First-principles data

At the DFT-PBEsol level, AgCo7 (P-6m2) shows an average volume per atom of 11.2 Å³ per atom.
At the DFT (LDA) level, K2Na2PoTe (P4/nmm) shows a K0 of 21 GPa.
According to DFT-PBEsol, Ti5CuAl4 (P4/mmm) has a density of states N(E) averaged over approximately EF ± 0.2 eV of 0.867 states/eV per atom.
At the HSE06+BSE level, C10H18Br2N4S2Sn (P-1) shows a binding energy of the lowest zero-momentum exciton of 1.276 eV, an E_opt (first bright exciton) of 3.273 eV and a refractive index at λ = 589 nm from the Bethe–Salpeter equation of 2.047.
At the DFT-PBEsol level, Mn6Al2O (P-3m1) shows an average volume per atom of 11.1 Å³ per atom.
At the DFT-HSE06 level, Ni2MnFe (P4/mmm) shows a density of states N(E) averaged over approximately EF ± 0.4 eV of 0.467 states/eV per atom, a spin polarization near the Fermi level of -51.74 % and a largest local spin magnetic moment μ_spin of 3.711 Bohr magnetons.
At the SCAN+rVV10 level, Zr2Hf2C3N (R-3m) shows a calculated Eg of 0.00 eV.
According to MN15-L, CsRbK2Sr4Bi4 (I4mm) has an electron band mass of 0.19 m₀.
According to DFT-PBEsol, MgCd6S7 (R3m) (+0.75% biaxial strain in the (0001) plane) has a calculated Eg of 1.22 eV.
According to DFT-r2SCAN, GaAl2B2P5 (R3m) has a formation enthalpy of -0.35 eV per atom.
At the DFT-PBEsol level, Sr4Ag3Sn (Pmm2) (+3% biaxial strain in the (001) plane, other dimensions held) (remark: doubtful) shows an elastic strain energy of 11.56 meV atom⁻¹.
At the MACE-MPA-0+D3(BJ) (machine-learned potential) level, Pt3SSe5 (P31m) (remark: doubtful: it relaxed to a cell whose proportions differ from the given one's by over 8%) shows a K0 of 69 GPa.
When unstrained Ta3Au (Pm-3n) is measured, the volume is 17.78 Å³/atom (diffraction). At the PET-OMat-S (machine-learned potential) level, A15 Ta3Au (-3% biaxial strain in the (111) plane) shows an average volume per atom of 17.7 Å³ per atom.
At the MS2 level, Heusler TiRu2Al shows a formation enthalpy of -0.82 eV per atom.
According to DFT-r2SCAN, NbTiN (P4/nmm) has an average volume per atom of 13.0 Å³ per atom.
At the DFT-HSE06 level, TiCr2NbO8 (C222) shows a largest local spin magnetic moment μ_spin of 2.538 Bohr magnetons.
Measurements on N2 (Pa-3) find an optical gap of 8.5 eV (film, 6 K, VUV absorption). According to rev-vdW-DF2, N (P-1) has a calculated direct gap Eg,dir of 6.975 eV.
At the DFT (LDA) level, BaTiP2 (P4/nmm) shows a calculated Eg of 0.00 eV.
At the WC level, Zr2Mn6B (Fm-3m) (spins up-up-down) (remark: doubtful) shows a net spin moment of 0.44 Bohr magnetons per atom.
According to PET-OMat-S (machine-learned potential), TiNi5As (P4/mmm) (remark: without LO-TO splitting) has a maximum zone-center phonon frequency (no LO-TO splitting) of 291 cm⁻¹.
At the MACE-MPA-0 (machine-learned potential) level, Y2Se3 (Ia-3) shows an average volume per atom of 29.5 Å³ per atom.
According to DFT-r2SCAN, MgCdS2 (Amm2) has a calculated direct gap Eg,dir of 2.323 eV.
According to DD-RSH-CAM, C4H3P3 (Pc) has a calculated Eg of 3.67 eV.
At the PET-OMat-S (machine-learned potential) level, Ag3TeSe4 (Cmmm) (-0.5% uniaxial strain along [001]) (remark: doubtful: the cells may differ in a second way, such as a distortion that only some of them made, so their differences needn't come from the stated change) shows an average volume per atom of 22.9 Å³ per atom.